First-principles data

Crystal  Symmetry  Case  Method  Remark  Result  expt.
PtCu<sub>3</sub>  No. 129  -  rSCAN  doubtful: it includes the strain energy of another functional's geometry  ΔH<sub>f</sub> -0.04 eV per atom  PtCu3 (Pm-3m): formation enthalpy = -43.19 kJ/mol (powder, direct synthesis calorimetry)
AuCrFe2N  P4/mmm, #123  -  DFT (PBEsol)  -  lattice constant a 3.852 angstrom; lattice parameter c 3.804 angstrom; crystallographic density D<sub>x</sub> 11.02 g/cm3; mean nearest-neighbour (NN) spacing 2.073 angstrom  -
Sc<sub>3</sub>Pb<sub>7</sub>  No. 65  -  HSE06 hybrid DFT  -  calculated energy band gap 0.00 eV  -
CoPt<sub>3</sub>  No. 59  -  SevenNet-l3i5 (machine-learned potential)  -  atomic volume 14.7 A^3/atom  CoPt3 (Pm-3m): volume = 14.06 Å³/atom (diffraction)
Sc<sub>4</sub>N<sub>2</sub>Te<sub>3</sub>  No. 62  -1.5% uniaxial strain along [100]  r2SCAN meta-GGA  -  atomic volume 22.5 A^3/atom  -
Ca<sub>2</sub>Pb<sub>3</sub>O<sub>8</sub>  No. 12  -  WC  doubtful: it includes the strain energy of another functional's geometry  ΔH<sub>f</sub> -1.68 eV per atom  -
RuFe<sub>3</sub>Al<sub>4</sub>  No. 123  -  DFT (PBEsol)  -  elastic stiffness c13 151.4 GPa; elastic stiffness c33 293.0 GPa; elastic stiffness c44 143.5 GPa; highest spin moment of any atom 0.785 Bohr magnetons; Poisson's ratio (Hill) 0.262; v<sub>L</sub> (polycrystal) 7.171 km/s  -
CsMg4SbBi2  P4/mmm  -  DFT-LDA  -  frequency of the lowest Γ-point optical mode (negative values denote imaginary frequencies) 44.51 cm-1  -
CBr<sub>4</sub>  No. 15  at 8 GPa  EV93  -  effective mass of electrons 1.44 m_0  -
BaLaCuS<sub>2</sub>Se  No. 63  -1.5% biaxial strain in the (100) plane  r2SCAN meta-GGA  -  strain energy 3.588 meV atom⁻¹; average in-plane stress (tensile positive) -1.384 GPa  -
La<sub>2</sub>Ir<sub>4</sub>GaPb<sub>3</sub>  No. 115  -  DFT-LDA  -  ΔH<sub>f</sub> -0.25 eV per atom  -
Ti<sub>3</sub>MoIn<sub>2</sub>  No. 65  -  SevenNet-l3i5 (machine-learned potential)  doubtful: it relaxed to a cell whose proportions differ from the given one's by over 8%  frequency of the lowest Γ-point optical mode (negative values denote imaginary frequencies) -34.74 cm-1  -
NpCo<sub>2</sub>  No. 227  -  DFT (PBEsol)  -  ΔH<sub>f</sub> -0.04 eV per atom  -
Y<sub>4</sub>PtTe<sub>3</sub>  No. 65  -  r2SCAN meta-GGA  -  atomic volume 28.7 A^3/atom  -
Sc<sub>2</sub>NiGa  No. 123  -  SG4  -  calculated energy band gap 0.00 eV  -
C18H8B2N4O4  P-1  at 3 GPa  HSE06+D3(BJ)  -  calculated energy band gap 0.98 eV  -
Nb<sub>3</sub>Pt<sub>2</sub>  No. 194  -  HSE06 hybrid DFT  doubtful: it includes the strain energy of another functional's geometry  ΔH<sub>f</sub> -0.06 eV per atom  -
SnPt2S2Se4  Cm  -  TASK  -  calculated energy band gap 1.16 eV  -
Au<sub>3</sub>CuS<sub>2</sub>  No. 141  -  PET-MAD-S 1.6 (machine-learned potential)  -  bulk modulus B 55 GPa  -
zircon ScVO<sub>4</sub>  -  -  MACE-MPA-0 (machine-learned potential)  -  atomic volume 12.3 A^3/atom  volume = 11.79 Å³/atom (296 K, diffraction)
In<sub>6</sub>O  No. 166  -  r2SCAN meta-GGA  -  crystallographic density D<sub>x</sub> 5.465 g/cm3; mean nearest-neighbour (NN) spacing 2.375 angstrom; lattice constant a 8.336 angstrom; lattice parameter c 21.35 angstrom; average distance from the In site to its first coordination shell 2.848 angstrom  -
FePtNi4  Cmmm  -  r2SCAN meta-GGA  -  N(E) within ~0.2 eV of E<sub>F</sub> 0.746 states/eV per atom; electron spin polarization in an energy window around E<sub>F</sub> -58.21 %; highest spin moment of any atom 3.245 Bohr magnetons  -
dry ice (CO<sub>2</sub>)  -  at 4 GPa  r2SCAN-L  -  effective mass of electrons 0.79 m_0  -
Ta<sub>2</sub>MnPd<sub>9</sub>  No. 139  -1.2% uniaxial strain along [100]  HSE06 hybrid DFT  not the ground state  N(E) within ~0.4 eV of E<sub>F</sub> 0.358 states/eV per atom; electron spin polarization in an energy window around E<sub>F</sub> 14.07 %; highest spin moment of any atom 4.555 Bohr magnetons; uniaxial stress (tension positive) -3.313 GPa  -
Hf2SnS5Se  P3m1  +3% biaxial strain in the (0001) plane  rev-vdW-DF2  doubtful: two programs disagree under rev-vdW-DF2  strain energy 18.24 meV atom⁻¹  -
Cd<sub>2</sub>InSn  No. 11  -  r2SCAN meta-GGA  -  atomic volume 24.8 A^3/atom  -
TiNi<sub>5</sub>  No. 12  -  HSEsol  -  atomic volume 10.7 A^3/atom  -
Ba5AuZn4  P4/mmm  -  BEEF-vdW  -  calculated energy band gap 0.00 eV  -
MnRu<sub>2</sub>Zn  No. 166  -  SOGGA11  doubtful: it includes the strain energy of another functional's geometry  ΔH<sub>f</sub> 0.08 eV per atom  -
Ga<sub>3</sub>B<sub>5</sub>N<sub>6</sub>Sb<sub>2</sub>  No. 6  on the lattice of Al3B5N6Sb2  optPBE-vdW  doubtful: a control may not isolate what it is meant to, or may not be quite as described  N(E) within ~0.4 eV of E<sub>F</sub> 0.133 states/eV per atom  -
Ni<sub>2</sub>Ag<sub>4</sub>Cu<sub>3</sub>Sn<sub>3</sub>  No. 156  -  DFT-LDA  -  N(E) within ~0.4 eV of E<sub>F</sub> 0.401 states/eV per atom  -
Ti<sub>2</sub>Mo<sub>8</sub>AlNi  No. 2  at 9 GPa  HISS  -  calculated energy band gap 0.00 eV  -